Calculated properties

Compound, Space group, Case, Functional, Remark, Result, expt.
zinc-blende indium monophosphide, F-43m, "Fe incorporated on the In sublattice (Fe(In)), 1 in 16", PBEsol, "doubtful: the moment doesn't fit the electron count, so bands are partly filled on this k-mesh", calculated largest gap near EF 0.320 eV; calculated occupied-unoccupied gap 0.000 eV, "undoped InP (sphalerite, F-43m): band gap 1.3 eV"
Mn2CoIrNi5, Cm, -, PBEsol, doubtful: two programs disagree under PBEsol, extinction coefficient k at 589 nm 4.888, -
MnRuFeAl, R3m, -, r²SCAN, -, electronic density of states near the Fermi level (within about 0.4 eV) 0.791 states/eV per atom; spin polarisation near the Fermi level -21.64 %; largest local magnetic moment (spin contribution) 3.581 Bohr magnetons, -
Li2Hf3ZrN6, Cm, -, PBEsol, doubtful: it relaxed to a cell whose proportions differ from the given one's by over 8%, effective mass of electrons 0.61 m_e, -
RbCl2, I4/mmm, "Se substituting for Cl (6-fold site), 1 in 20", v2-sregTM, -, total spin moment ms of the cell 1.03 Bohr magnetons; largest local magnetic moment (spin contribution) 0.422 Bohr magnetons, -
Cd6S4SeTe, P1, "Mn incorporated on the Cd sublattice (Mn(Cd)) (next to 2 S, 1 Se and 1 Te), 1 in 12", HSE06, -, calculated largest gap near EF 1.217 eV; calculated occupied-unoccupied gap 1.217 eV; total spin moment ms of the cell 5 Bohr magnetons; largest local magnetic moment (spin contribution) 4.502 Bohr magnetons, -
In6TeS2Se3, -, sheet, PBEsol, doubtful, valence band maximum below the vacuum level 5.71 eV, -
Sr5Ca, Pmmn, "(010) surface, 12.5 Å film", PBEsol, -, E_surf 0.47 J/m^2, -
Sr2LaFeO6, Fm-3m, -, HSE06, not the ground state, E_f -2.36 eV atom⁻¹, -
MoIr2, -, "(001) slab, about 11 Å thick ({0001} on the underlying hexagonal axes), with Co for the outermost Ir", PBEsol, -, total magnetic moment per atom 0.29 μB/atom, -
Nb3WMn8, P3m1, -, WC, -, electronic density of states near the Fermi level (within about 0.4 eV) 1.435 states/eV per atom, -
silver orthothiophosphate (Ag3PS4), Pmn21, -, PBEsol, -, average volume per atom 20.7 Å³/atom, volume 21.32 Å³/atom (diffraction)